Computed values

Calculations on Cd₄SSeTe₂ (Pmmm, No. 47) with DFT (PBEsol) yield a volume per atom of 24.2 Å³ per atom.
Calculations on MgAl₂SnO₆ (R3, No. 146) with OFR2 yield a volume per atom of 9.7 Å³ per atom.
Experimentally, MoGe2 (Pnma) has a volume of 15.65 Å³/atom (diffraction). Calculations on beta-molybdenum digermanide with r2SCAN meta-GGA yield a volume per atom of 15.0 Å³ per atom.
Calculations on HfZrPd₄In₂ (P6̄m2, No. 187) with DFT (PBEsol) yield a volume per atom of 18.1 Å³ per atom.
With MACE-MPA-0 (machine-learned potential), we obtain for V4CoOs3 (Im-3m) a volume per atom of 13.3 Å³ per atom.
Calculations on Ti₂V₂Mn (I4/mmm, No. 139) with r2SCAN meta-GGA yield a volume per atom of 14.0 Å³ per atom.
With r2SCANh, we obtain for CaMg₂CdTeSe₃ (Immm, No. 71) a volume per atom of 24.3 Å³ per atom.
With DFT (PBEsol), we obtain for La2PtPdP2 (Amm2) a volume per atom of 20.5 Å³ per atom.